ZnAs [Pbca], (001) surface, 3.8 Å film / rev-vdW-DF2 (remark: doubtful: it includes the strain energy of another functional's geometry) / surface energy per unit area: 0.63 J m-2
zinc blende beryllium selenide, point defect Cl_Se, sublattice concentration 1/27 / optB86b-vdW / calculated width of the largest electronic gap close to E_F: 2.631 eV / calculated energy gap between occupied and unoccupied states: 0.000 eV [experiment: undoped BeSe (F-43m): band gap = 4.0 eV]
tetragonal WGeSi(110) [I4mm, #107], 7.0 Å thick / GGA-PBE / mean nearest-neighbor separation: 2.551 Å / z_max − z_min of the slab's atomic positions: 5.125 Å / shortest interatomic distance d_min: 2.498 Å
FeSi-type osmium monosilicide(001), 9.5 Å thick / revPBE / vacuum work function: 4.68 eV
eta2-CuAl(100) [C2/m, #12], 18.9 Å thick / GGA-PBE / average DOS within approximately ±0.2 eV of the Fermi level: 0.258 states/eV per atom
rhombohedral Si2CGe(11-20) [R3m, #160], 3.4 Å thick / GGA-PBEsol / calculated direct band gap: 0.976 eV
cubic sodium molybdate / r²SCAN / volume: 13.3 Å³/atom [experiment: volume = 13.50 Å³/atom (298 K, diffraction)]
Si3Ge [Fmm2] / r²SCAN / volume: 21.9 Å³/atom
Li2Ag5 [C2/m] / PET-OMAD-S (machine-learned potential) / min. optical phonon freq. at Γ (imag. as negative): 65.29 cm^-1
GeSi2O6 [C2], neutral Li interstitial, 36-atom cell, from the pure elements / GGA-PBEsol / E_f: 0.00 eV
tetragonal ordered AlAs0.5P0.5 [P-4m2, #115], neutral point defect As_P, calculated in a cell of 32 atoms / HSE06@PBE / calculated width of the largest electronic gap close to E_F: 1.950 eV / calculated energy gap between occupied and unoccupied states: 1.950 eV
monoclinic ordered Al0.4In0.2Ga0.4Sb [C2, #5] / GGA-PBEsol / ρ: 5.080 g/cc / mean nearest-neighbor separation: 2.670 Å / unit cell dimension a: 13.87 Å / b: 6.216 Å / c-axis length: 9.812 Å / angle β between the conventional lattice vectors a and c: 134.9 °
tetragonal Cs2FI [P4/mbm, #127] / SCAN / orientationally averaged effective hole mass (harmonic average): 0.901 m0
InGa3Al4O12 [R3] / GGA-PBEsol / orientationally averaged effective hole mass (harmonic average): 2.212 m0
GaAl2P2As [P3m1], Pb substituting for Al (next to 3 As and 1 P), 1 in 8 / HSE (remark: doubtful) / total magnetic moment per cell: 0.500 Bohr magnetons / largest single-site spin moment (m_max): 0.013 Bohr magnetons
Ta2Nb2C3 [R3m] / GGA-PBEsol / formation enthalpy: -0.62 eV per atom
ZrO2 [Pca21], (100) surface, 5.3 Å film / GGA-PBEsol / ionization energy: 7.37 eV
antifluorite Mg2Sn [Fm-3m], (111) surface, 7.8 Å film / GGA-PBEsol / calculated direct band gap: 1.147 eV [experiment: bulk Mg2Sn (Fm-3m): smallest direct gap = 1.2 eV]
monoclinic SnGe2STe2(010) [Cm, #8], 8.4 Å thick / GGA-PBE / electron affinity χ: 3.94 eV
hexagonal ordered Mg0.5Zn0.5Se [P63mc, #186] / vdW-DF-cx / electron effective mass m*: 0.13 m0
Co2MnSi, (110) surface slab, roughly 8 Å in thickness, outermost Co sites occupied by Fe / GGA-PBEsol / vacuum work function: 4.83 eV
orthorhombic ordered Ta0.5Nb0.5As0.5P0.5(100) [Imm2, #44], 6.7 Å thick / RPBE (remark: doubtful: it includes the strain energy of another functional's geometry) / surface energy per unit area: 2.19 J m-2
monoclinic ordered Sn0.1Ge0.9 [Cm, #8], neutral point defect v_Ge (site 2 of 9), 30-atom supercell, Sn-rich conditions / r²SCAN / E_f: 1.90 eV
rhombohedral VMnN2(11-20) [R-3m, #166], 7.2 Å thick / SevenNet-l3i5 (machine-learned potential) / surface energy per unit area: 1.46 J m-2